Computed values

DFT-PBEsol run on monoclinic InAlS2 [C2/c] finished: hole mass (harmonic mean over directions) = 0.507 m_e, shear modulus (Hill average) = 11.25 GPa, Young's modulus (Hill average) = 29.10 GPa, Poisson's ratio (Hill average) = 0.294, longitudinal speed of sound in a polycrystal = 3.241 km/s
r2SCAN+SOC run on orthorhombic CaPtGe [Imm2] finished: density of states within about 0.2 eV of the Fermi level = 0.332 states/eV per atom
DFT-PBEsol run on tetragonal In5PAs4 [I-4m2], under biaxial strain of +2.4% in the (001) plane, other dimensions fixed (remark: without LO-TO splitting) finished: highest zone-center phonon = 281 cm⁻¹
r2SCAN+D3(BJ) run on trigonal CdZn2SeTe2 [P3m1] (remark: doubtful: it includes the strain energy of another functional's geometry) finished: formation energy = -0.57 eV per atom
DFT-PBEsol run on rhombohedral RbAu3Si [R3m], under biaxial strain of +1.5% in the (11-20) plane, other dimensions fixed finished: lowest optical phonon at the zone centre (negative if imaginary) = 24.66 cm⁻¹
DFT (r2SCAN) run on tetragonal Ru2PtAl3 [P4/mmm] finished: phonon-limited resistivity at 300 K = 7.3 μΩ cm
DFT (r2SCAN) run on HgZn2S3 [R3m] finished: formation energy = -0.68 eV per atom
DFT (r2SCAN) run on hexagonal BeO [P63/m] finished: theoretical smallest direct gap = 7.103 eV; vs experiment: BeO (wurtzite, P63mc): band gap 10.6 eV